DFT results

crystal & symmetry & case & method & remark & result & expt. \\
\hline
Cs2AgBiBr6 & Fm-3m & - & GLLB-SC & - & computed smallest direct gap 3.358 eV & Cs2AgBiBr6 (Fm-3m): smallest direct gap = 2.5 eV (film, optical absorption) \\
ordered Sc0.5In0.5N & R-3m & - & RPBE & doubtful: it includes the strain energy of another functional's geometry & formation energy -0.60 eV/atom & - \\
Sr3TiO5 & I4/mcm & - & rigid-ion Morse (force field) & - & shear modulus (Hill average) 35.57 GPa; Young's modulus (Hill average) 89.49 GPa; elastic constant C11 97.14 GPa; elastic constant C12 33.51 GPa; elastic constant C13 46.84 GPa; elastic constant C33 110.3 GPa & - \\
MgO & - & nanosheet & HSE06 hybrid DFT & - & ionization potential 5.98 eV & - \\
MoZrN2 & P63/mmc & on the lattice of MoRuN2 & r2SCAN meta-GGA & - & computed band gap 0.00 eV & - \\
Nb2GeS & Imm2 & - & PW91 & doubtful & density of states within about 0.2 eV of the Fermi level 0.197 states/eV per atom & - \\
Y2NBr3 & Ibam & at 4.5 GPa & r2SCAN meta-GGA & - & longest distance from Y to its first shell of neighbours 2.228 Å; change in volume -6.864 % & - \\
MnFePtNi & Pmmm & +3% uniaxial strain along [100] & DFT (PBE) & - & magnetic moment 1.75 μB/atom & - \\